Benchmark for BaCoF4 (Cmc21)

### Volume
| source | value | notes |
|---|---|---|
| revPBE | 16.3 Å³/atom | calculated |
| r2SCAN0 | 14.77 Å³/atom | calculated |
| HSE06 | 15.26 Å³/atom | calculated |
| r2SCAN+rVV10 | 14.49 Å³/atom | calculated |
| PBE | 15.53 Å³/atom | calculated |
| r2SCAN+D4 | 14.71 Å³/atom | calculated |
| PBE+U | 15.56 Å³/atom | calculated |
| PBE0 | 15.23 Å³/atom | calculated |
| PBEsol | 14.59 Å³/atom | calculated |
| HSE06+D3 | 14.79 Å³/atom | calculated |
| r2SCAN | 14.83 Å³/atom | calculated |
| PBE+D3 | 15.16 Å³/atom | calculated |
| r2SCAN+U | 14.94 Å³/atom | calculated |
| LDA | 13.59 Å³/atom | calculated |
| experiment | 15.02 Å³/atom | diffraction |
| experiment | 15.11 Å³/atom | 296 K, diffraction |

### Density
| source | value | notes |
|---|---|---|
| r2SCAN | 5.082 g/cm³ | calculated |
| r2SCAN+U | 5.04 g/cm³ | calculated |
| PBE | 4.85 g/cm³ | calculated |
| experiment | 4.98 g/cm³ | single crystal |